Computed values

Q: What does PBEsol give for LiMnO2 [Fddd] (-0.75% biaxial strain in the (001) plane)?
A: The a is 7.836 Å, the unit-cell parameter b is 7.897 Å, the c lattice constant is 9.268 Å, the mass density is 4.349 g cm⁻³, the nearest-neighbor distance averaged over all atoms is 1.927 Å and the minimum first-shell coordination distance d_min of O is 1.894 Å.
Measurements on unstrained LiMnO2 (orthorhombic, Pmmn) find a density of 4.2 g/cm³.

Task: estimate the HSE06 result for AlGaScN3 [I4mm] (-1% (001) biaxial strain).
Answer: calculated Eg^dir 1.957 eV

Q: What does r²SCAN give for MoNa2O3 [C2/m]?
A: The ΔEf is -2.00 eV atom⁻¹.

Q: What does RPBE give for a sheet of Sn3SSe5 (+1% biaxial strain in its plane) (remark: doubtful)?
A: The electron affinity χ is 5.05 eV.

Q: What does LDA give for Ir2Se3Te [P3m1]?
A: The average volume per atom is 20.8 Å³ per atom.

Task: estimate the PBE result for MoW2Nb [Pmmm] ([100]–[001] shear strain: +2.25%).
Answer: density of states N(E) averaged over approximately EF ± 0.2 eV 0.416 states/eV per atom and average electron speed at the Fermi level 7.707 10⁵ m/s

Q: What does LDA give for SnPd3 [P-6m2] (+2.4% (0001) biaxial strain)?
A: The average volume per atom is 16.5 Å³ per atom.
When unstrained SnPd3 (Pm-3m) is measured, the volume is 15.71 Å³/atom (diffraction).

Task: estimate the PBE+D2 result for Ag [Im-3m] (remark: doubtful).
Answer: density of states N(E) averaged over approximately EF ± 0.2 eV 0.288 states/eV per atom

Task: estimate the LDA result for NbZrHfVO8 [I-4].
Answer: net magnetic moment μ 0.17 μB per atom

Task: estimate the HSE06@PBE result for Mo2S3Se [P3m1] ([11-20]–[0001] shear strain: +3.6%).
Answer: calculated Eg^dir 1.962 eV

Q: What does r²SCAN give for WNb2 [P-3m1] (remark: doubtful)?
A: The average electron speed at the Fermi level is 4.858 10⁵ m/s.

Q: What does EAM (force field) give for Ni3Co3Fe2 [R-3m]?
A: The elastic stiffness c44 is 39.64 GPa.